Within r2SCAN+rVV10, the platinum tin oxide PtSn<sub>3</sub>O<sub>5</sub> (space group No. 7) is found to have an energy of formation of -1.49 eV/atom.

NiTi6N7 (space group I4/mmm) was studied in DFT-r2SCAN, where its volume equals 9.4 Å³/atom.

Sn<sub>4</sub>SeS<sub>3</sub> (space group No. 146) was studied in DFT-HSE06, where its theoretical band gap equals 1.29 eV. In experiments on SnS0.75Se0.25 (alloy, orthorhombic, Pnma), the smallest direct gap is 1.2 eV (film, UV-Vis transmission).

Within r2SCAN+U+rVV10, Ba<sub>4</sub>CaScRuMoO<sub>12</sub> (space group No. 59) is found to have an energy of formation of -2.91 eV/atom.

the niobium vanadium oxide Nb<sub>7</sub>V<sub>2</sub>O<sub>9</sub> (space group No. 123) (double counting: following, bands: r2scan, kelvin: 600) was studied in r2SCAN+DMFT at 600 K, paramagnetic, where its paramagnet's gap by DMFT equals 0.0 eV, its lasting local moment by DMFT equals 1.71 μB and its instantaneous local moment by DMFT equals 2.3 μB.

Within DFT-r2SCAN, SrFe6Sb (space group P-1) is found to have a density of 6.34 g/cm³, an energy above competing phases of 68 meV/atom, a cohesive energy of 4.27 eV/atom and a states at Fermi level of 0.56 per eV per atom.

Within DFT-r2SCAN, the gallium hafnium tantalum nitride Ga<sub>2</sub>HfTaN<sub>5</sub> (space group No. 7) is found to have an energy of formation of -1.08 eV/atom.

Within r2SCAN+U, TiV2O6 (space group P-1) is found to have a volume of 11.6 Å³/atom.

the lead silicide PbSi<sub>6</sub> (space group No. 63) was studied in DFT-r2SCAN, where its net moment equals 0.00 μB/atom.

the copper indium zirconium telluride CuInZrTe<sub>4</sub> (space group No. 8) was studied in r2SCAN+rVV10, where its net moment equals 0.00 μB/atom.

the chromium molybdenum fluoride CrMoF<sub>7</sub> (space group No. 2) was studied in r2SCAN+U+rVV10 (remark: the magnetic order is undecided), where its lead of parallel spins over the best other order equals -4.8 meV per magnetic atom.

Within r2SCAN+rVV10, LaCu<sub>3</sub>O<sub>2</sub>(CO<sub>3</sub>) (space group No. 31) is found to have a volume of 15.7 Å³/atom.

Within DFT-r2SCAN, the copper iridium oxide CuIrO<sub>2</sub> (space group No. 47) is found to have a volume of 11.4 Å³/atom.

Li<sub>2</sub>Mg<sub>2</sub>Ni<sub>2</sub>IrO<sub>8</sub> (space group No. 35) was studied in r2SCAN+U, where its energy of formation equals -1.78 eV/atom.

the bismuth aluminum oxide BiAlO<sub>3</sub> (space group No. 62) (spin polarization neglected) was studied in DFT-r2SCAN, where its energy of formation equals -2.21 eV/atom.

ReO3-type CaZrF<sub>6</sub> was studied in SCAN, where its density equals 2.64 g/cm³.

Within DFT-r2SCAN, the gadolinium iridium oxide Gd<sub>2</sub>IrO<sub>5</sub> (space group No. 71) (remark: the magnetic order is undecided) is found to have a largest atomic moment of 6.81 μB, a magnetisation of 0.00 T, a size of the spin polarisation at Fermi level of 0.00 % and a lead of parallel spins over the best other order of -4 meV per magnetic atom.

Within r2SCAN, Reuss's bound at 300 K, Sc<sub>7</sub>HfO<sub>4</sub>N<sub>4</sub> (space group No. 123) is found to have a Reuss bulk modulus at 300 K by r2SCAN of 204.0 GPa.

K<sub>2</sub>CdO(O<sub>2</sub>) (space group No. 9) was studied in derived from G0W0 from HSE06, where its widening of HSE06's gap by G0W0 equals 1.46 eV.

Within r2SCAN+rVV10, β-InSe (space group P63/mmc) is found to have a density of 5.44 g/cm³, an energy above competing phases of -41 meV/atom and a cohesive energy of 3.33 eV/atom. Experimentally, InSe (P63/mmc) has a density of 5.55 g/cm³ (hexagonal).

Within r2SCAN+rVV10, Re<sub>3</sub>Se<sub>4</sub>F (space group No. 12) is found to have a shear modulus of 26 GPa and a Young's modulus of 66 GPa.

Within DFT-r2SCAN, the (010) facet of Mn-Co-Al compound Mn<sub>5</sub>Co<sub>2</sub>Al (space group No. 31) is found to have a surface energy of 1.92 J/m2.

Sr3CoNbN4 (space group P212121) was studied in DFT-r2SCAN (remark: the magnetic order is undecided), where its largest atomic moment equals 1.60 μB, its magnetisation equals 0.15 T and its lead of parallel spins over the best other order equals 0.0 meV per magnetic atom.

Within r2SCAN+U, pyrochroite Mn(OH)<sub>2</sub> is found to have a shear modulus of 30 GPa and a Young's modulus of 75 GPa.